1. Cu2MgS4Si in Pmn21, orthorhombic: HSE06 calculated maximum gap around the Fermi energy 3.094 eV, calculated E_LUMO − E_HOMO 3.094 eV [experiment: band gap 3.2 eV (powder, UV/Vis/NIR diffuse reflectance)]
2. Mo2Se3Te, As substituting for Se (site 2 of 3) in a sheet, 1 in 18: LDA calculated maximum gap around the Fermi energy 1.273 eV, calculated E_LUMO − E_HOMO 0.000 eV
3. Br2ClK in Cm, monoclinic, Se-on-Br substitution (3-fold site), 1 out of 16: DD-r2SCANH (remark: doubtful) calculated maximum gap around the Fermi energy 3.162 eV
4. scandium orthoaluminate perovskite in Pnma, orthorhombic, Pb-on-Sc substitution, 1 out of 8: DD-r2SCANH calculated maximum gap around the Fermi energy 3.078 eV, calculated E_LUMO − E_HOMO 2.005 eV, cell spin magnetic moment 1 Bohr magnetons, maximum atom-resolved spin moment 0.229 Bohr magnetons
5. fluorite-type barium difluoride, Cs-on-Ba substitution, 1 out of 8: r²SCAN calculated maximum gap around the Fermi energy 7.239 eV, calculated E_LUMO − E_HOMO 0.000 eV [experiment: undoped BaF2 (Fm-3m): band gap 10.5 eV]
6. SrHfO3 in Pnma: DD-r2SCANH calculated maximum gap around the Fermi energy 6.957 eV, calculated E_LUMO − E_HOMO 6.957 eV [experiment: SrHfO3 (Pnma): band gap 6.1 eV (film, spectroscopic ellipsometry)]
7. cubic cadmium(II) telluride, Sn-on-Cd substitution, 1 out of 16: WC calculated maximum gap around the Fermi energy 0.472 eV, calculated E_LUMO − E_HOMO 0.472 eV [experiment: undoped CdTe (F-43m): band gap 1.44 eV (298 K)]
8. NaCaClBr2 in Cmcm, Te substituting for Br, 1 in 12: SCAN0 (remark: doubtful) calculated maximum gap around the Fermi energy 3.055 eV